Computed values

ilmenite-type cobalt(II) titanate by HSE06 hybrid DFT (remark: without LO-TO splitting) → highest Γ-point phonon frequency 713 1/cm; vs experiment: highest zone-centre phonon 695 cm⁻¹ (powder, Raman spectroscopy)
Na₂Ti₃O₇ (sodium trititanate) (No. 11) by revTPSS (remark: without LO-TO splitting) → highest Γ-point phonon frequency 884 1/cm
spinel zinc thiochromite by r2SCAN0 (remark: without LO-TO splitting) → highest Γ-point phonon frequency 401 1/cm
tetragonal potassium hydrogen difluoride by vdW-DF3-opt2 (remark: without LO-TO splitting) → highest Γ-point phonon frequency 1477 1/cm; vs experiment: highest zone-centre phonon 1450 cm⁻¹ (infrared absorption between 90 and 293 K)
rock-salt KCl (Fm-3m) by SCAN (remark: without LO-TO splitting) → highest Γ-point phonon frequency 151 1/cm; vs experiment: highest zone-centre phonon 145.4 cm⁻¹
rock-salt RbBr (Fm-3m) by BEEF-vdW (remark: without LO-TO splitting) → highest Γ-point phonon frequency 79 1/cm; vs experiment: RbBr (Fm-3m): highest zone-centre phonon 88 cm⁻¹ (film, far-infrared transmission)
Ta₄AlC₃ (No. 194) by PET-OMat, harmonic, on a structure that the potential relaxed and DFT didn't (remark: without LO-TO splitting) → highest Γ-point phonon frequency 694 1/cm; vs experiment: highest zone-centre phonon 685 cm⁻¹ (α, highest Raman-active mode, E1g, Raman spectroscopy)
rutile ZnF2 (P42/mnm) by PBE0 (remark: without LO-TO splitting) → highest Γ-point phonon frequency 513 1/cm; vs experiment: highest zone-centre phonon 522 cm⁻¹ (rutile, B2g Raman)
CdSiP₂ (cadmium silicon phosphide) (No. 122) by r2SCAN+D4 (remark: without LO-TO splitting) → highest Γ-point phonon frequency 485 1/cm
rock salt lanthanum monosulfide by PBE+D3 (remark: without LO-TO splitting) → highest Γ-point phonon frequency 267 1/cm
WOCl₄ (tungsten(VI) oxytetrachloride) (No. 79) by vdW-DF2 (remark: without LO-TO splitting) → highest Γ-point phonon frequency 774 1/cm
monoclinic GaTe (C2/m) by LAK (remark: without LO-TO splitting) → highest Γ-point phonon frequency 271 1/cm; vs experiment: highest zone-centre phonon 284 cm⁻¹ (Raman scattering)
rock salt potassium bromide (No. 225) by optB86b-vdW (remark: without LO-TO splitting) → highest Γ-point phonon frequency 120 1/cm; vs experiment: KBr (Fm-3m): highest zone-centre phonon 115 cm⁻¹ (film, far-infrared transmission)
Co3O4 (Fd-3m) by B3LYP (remark: without LO-TO splitting) → highest Γ-point phonon frequency 715 1/cm; vs experiment: highest zone-centre phonon 697 cm⁻¹ (spinel, powder, Raman)
Sn₄As₃ (No. 166) by BEEF-vdW (remark: without LO-TO splitting) → highest Γ-point phonon frequency 162 1/cm; vs experiment: Sn4As3 (R3m): highest zone-centre phonon 178 cm⁻¹ (single crystal, polarized Raman)
KLuW2O8 (C2/c) by DFT-LDA (remark: without LO-TO splitting) → highest Γ-point phonon frequency 935 1/cm